Computed values

When Au substituting for Pd in Rh2PdAl3 in P4/mmm (1 in 4) is calculated with r2SCAN, the lattice parameter a is 2.940 Å, the c is 9.524 Å, the mean distance between the dopant and its 14 nearest neighbours is 2.845 Å and the volumetric strain based on volume per atom is 1.111 %.
Experimentally, Fe3Al (Fm-3m) has an ordered moment of 2.14 μB (ordered bcc, for Fe, Fe site with eight Fe neighbours). When cubic Fe$_3$Al in Fm$\bar{3}$m is calculated with rVV10, the density of states N(E) averaged over approximately E$_F$ ± 0.4 eV is 1.068 states/eV per atom, the near-E$_F$ spin polarization is -23.24 % and the largest local spin magnetic moment μ$_{spin}$ is 2.361 Bohr magnetons.
We ran HSE06 on monoclinic Hf$_4$Zr$_4$C$_4$N in C2/m and found that its formation energy from the elements is -1.02 eV/atom.
We ran BLYP on the (11-20) surface of IrCo4Ag3 in P3m1 (6.7 Å film) and found that its net magnetic moment μ is 0.94 μB/atom.
When Sn substituting for In in LaZnIn in P63mc (1 in 8) is calculated with optB88-vdW, the density of states N(E) averaged over approximately E$_F$ ± 0.4 eV is 0.446 states/eV per atom.
When orthorhombic ordered AlP$_{0.5}$Sb$_{0.5}$ in Pmc2$_1$ is calculated with HSE06, the calculated bandgap is 1.45 eV.
When a two-dimensional (2D) nanosheet of monoclinic AgGaP$_2$S$_6$ in C2 (2 layers thick) is calculated with TASK (remark: doubtful), the hole conductivity effective mass (directional harmonic mean) is 0.813 m_0.
Experiment gives bulk RuGe0.5Si0.5 (alloy, P213) a band gap of 0.2 eV (electrical transport). When a monoclinic ordered RuGe$_{0.5}$Si$_{0.5}$(001) slab in P2$_1$ (14.3 Å thick) is calculated with PBEsol, the calculated bandgap is 0.00 eV.
We ran r²SCAN+SOC on a neutral Li interstitial in Li4Ba3Bi4 in C2/m (33-atom cell, from the pure elements) (remark: doubtful: it includes the strain energy of another functional's geometry) and found that its defect formation energy is 0.18 eV.
When a cubic Fr$_2$NbBr$_6$(111) slab in Fm$\bar{3}$m (12.4 Å thick) is calculated with r²SCAN+SOC, the surface energy is 0.08 J/m².
When BaMgO2 in P4/nmm is calculated with HSE06, the electron band mass is 0.50 m_0.
When monoclinic PdPt$_3$O$_2$Cl$_4$ in C2/m is calculated with BLYP (remark: doubtful: it includes the strain energy of another functional's geometry), the excess enthalpy over a mechanical mixture of I41/amd Pd$_2$OCl$_2$ and I41/amd Pt$_2$OCl$_2$ is -4.744 meV/atom.
We ran PBEsol on tetragonal Y$_3$Au$_2$Ga in P4/mmm and found that its density of states N(E) averaged over approximately E$_F$ ± 0.4 eV is 0.663 states/eV per atom.
When tetragonal Sc$_7$TaAg$_4$Zn$_4$ in I4/mmm (intermediate pair configuration) is calculated with BEEF-vdW, the density of states N(E) averaged over approximately E$_F$ ± 0.4 eV is 0.929 states/eV per atom.
We ran PET-OMat-S+D3(BJ) (machine-learned potential) on rhombohedral Te$_2$As$_2$S in R$\bar{3}$m and found that its formation energy from the elements is -0.09 eV/atom.
When Cl substituting for Se (site 3 of 5) in Hf2Pt2Se5Te3 in Pm (1 in 10) is calculated with HSE06+D3(BJ) (remark: doubtful: it includes the strain energy of another functional's geometry), the energy of substitution is -0.37 eV.